Computed values

When GaS (3-layer polytype, R-3m) is measured, the band gap is 2.55 eV (film, room-temperature photoluminescence). With optPBE-vdW, we obtain for gallium monosulfide (GaS) in R-3m, #166 a computed largest energy gap near the Fermi level of 1.334 eV and a computed electronic gap between occupied and empty levels of 1.334 eV.
Calculations on Pd<sub>Cu</sub> in La<sub>5</sub>CuBi<sub>3</sub> in P6<sub>3</sub>/mcm, #193 (1 in 4) with r2SCAN meta-GGA yield an energy of substitution of -1.45 eV.
Calculations on Ge<sub>V</sub><sup>0</sup> (site 1 of 5) in V<sub>12</sub>RuGe<sub>3</sub> in Pmmm, #47 (32-atom cell, from the pure elements) with HSE06 hybrid DFT (remark: doubtful: it includes the strain energy of another functional's geometry) yield an E<sub>form</sub> of 0.16 eV.
Calculations on Na substituting for Pd in L12 FePd3 in Pm-3m (1 in 24) with optPBE-vdW (remark: doubtful: it includes the strain energy of another functional's geometry) yield an energy of substitution of 0.74 eV.